Computed values

DFT (r2SCAN) run on Cu2AlTeSe2 [No. 8], P_Te, 1 of 6 replaced finished: substitution energy = 0.7 eV
HISS run on W-Rh-Pt compound WRhPt14 [No. 123], neutral W_Pt (site 2 of 5), cell size N_atoms = 32 finished: density of states within about 0.4 eV of the Fermi level = 0.735 states/eV per atom
DFT (r2SCAN) run on Co4Hf2Si3Ge [Amm2] finished: density = 9.334 g/cm³, mean distance to the nearest neighbour = 2.345 Å, lattice constant a = 5.260 Å, lattice constant b = 5.259 Å, lattice constant c = 9.641 Å, mean distance from Si to its 5 nearest neighbours = 2.242 Å
OFR2 run on Ca4Co4B3C [No. 107] (remark: doubtful: it includes the strain energy of another functional's geometry) finished: formation energy = -0.3 eV per atom
DFT-PBEsol run on V6IrGe [Pm-3], Al substituting for Ge, 1 in 4 finished: density of states within about 0.4 eV of the Fermi level = 1.016 states/eV per atom
DFT (r2SCAN) run on Pb2Sn2Se3Te [No. 47] finished: lattice constant a = 4.373 Å, lattice constant b = 6.221 Å, lattice constant c = 8.740 Å
DFT-PBEsol run on iridium trioxide (IrO3) [No. 167], (11-20) surface, 4.8 Å thick finished: work function = 6.9 eV
DFT (LDA) run on Sr-Al compound Sr3Al11 [No. 71], neutral V_Al (5-fold site), cell size N_atoms = 42 finished: density of states within about 0.4 eV of the Fermi level = 0.416 states/eV per atom
DFT (r2SCAN) run on Rh-In-Bi compound RhInBi [No. 216] finished: density of states within about 0.2 eV of the Fermi level = 0.416 states/eV per atom, mean Fermi velocity = 7.771 10⁵ m/s
DFT (r2SCAN) run on C15 NbCr2 [No. 227], Sn_Nb, 1 of 8 replaced finished: substitution energy = 0.1 eV
DFT-PBEsol run on ε-Fe5Al8, Mo_Al (12-fold site), 1 of 16 replaced finished: density of states within about 0.4 eV of the Fermi level = 0.712 states/eV per atom, spin polarisation near the Fermi level = -26.47 %, largest spin moment on one atom = 1.832 μB
r²SCAN+rVV10 run on Fe-Co-Ni compound Fe3Co3Ni [No. 107], (110) surface, 8.7 Å thick finished: work function = 4.5 eV
PET-OMAD-S (machine-learned potential) run on Y-Au-Al-Sn compound Y2Au3Al4Sn [No. 21], Hg_Al (site 1 of 3), 1 of 12 replaced finished: substitution energy = 1.1 eV
hybrid DFT (HSE06) run on Pt2STe3, two-dimensional structure finished: lattice constant a = 3.853 Å, lattice constant b = 13.26 Å, height between the outermost atoms = 3.470 Å
DFT (r2SCAN) run on platinum silicide PtSi2 [No. 58], (100) surface, 11.3 Å thick finished: surface energy = 2.0 J/m²
PET-OMat-S (machine-learned potential) run on Rh-In compound Rh7In3 [No. 12], (100) surface, 13.7 Å thick finished: surface energy = 1.4 J/m²
hybrid DFT (HSE06) run on Ge2SnCl7F [No. 8] (remark: doubtful: it includes the strain energy of another functional's geometry) finished: formation energy = -1.0 eV per atom
r²SCAN+rVV10 run on Ca-Mg-Pd compound CaMg4Pd2 [No. 136] finished: volume = 21 Å³ per atom
DFT (LDA) run on zirconium niobium carbide Zr2Nb2C3 [No. 12], (001) surface, 16.0 Å thick finished: work function = 3.3 eV
SevenNet-l3i5 (machine-learned potential) run on ZrTiAs2Te2 [Imm2] finished: volume = 22 Å³ per atom
hybrid DFT (HSE06) run on Pt-Ag compound Pt3Ag2 [No. 139], (001) surface, 10.1 Å thick finished: calculated band gap = 0.0 eV
DFT-PBEsol run on Ge2SnSiC6 [Cm] finished: volume = 11 Å³ per atom
optB86b-vdW run on Pb4Sn3Se2Te5 [Cm], Sb substituting for Pb (site 4 of 4), 1 in 12 finished: calculated widest gap near the Fermi level = 0.284 eV, calculated gap between filled and empty levels = 0.000 eV
DFT-PBEsol run on AgInSeTe(11-20) slab [No. 160], 8.9 Å thick finished: calculated smallest direct gap = 0.323 eV
PBEsol+U run on RbMnO6I [No. 149], neutral H_i, cell size N_atoms = 27 finished: calculated widest gap near the Fermi level = 1.140 eV, calculated gap between filled and empty levels = 0.546 eV
vdW-DF-C09 run on Hf2CN4 [P-3m1], (10-11) surface, 5.7 Å film finished: calculated band gap = 2.7 eV
hybrid DFT (HSE06) run on B1 strontium oxide, Si_O, 1 of 16 replaced finished: calculated widest gap near the Fermi level = 1.238 eV, calculated gap between filled and empty levels = 0.000 eV, net spin moment of the cell = 2 μB, largest spin moment on one atom = 0.509 μB; vs measured: undoped SrO (Fm-3m): band gap 5.8 eV
hybrid DFT (HSE06) run on double perovskite Ba2ScSbO6, Ge_Sb, 1 of 4 replaced finished: calculated widest gap near the Fermi level = 4.632 eV, calculated gap between filled and empty levels = 0.366 eV, largest spin moment on one atom = 0.136 μB; vs measured: undoped Ba2ScSbO6 (Fm-3m): band gap 4.2 eV (powder, diffuse reflectance)
DFT-PBEsol run on Zr-Nb-Zn compound Zr4NbZn5 [No. 123], (110) surface, 9.5 Å thick finished: surface energy = 1.8 J/m²
r²SCAN+rVV10 run on MgNi2Sb [Fm-3m], (110) surface, 10.8 Å film finished: surface energy = 1.1 J/m²
r²SCAN+rVV10 run on Pd-Ni-Cu-In compound PdNiCuIn2 [No. 156] finished: formation energy = -0.2 eV per atom
DFT (r2SCAN) run on Mg4TeS3 [No. 8] (remark: doubtful) finished: hole mass (harmonic mean over directions) = 0.629 m_e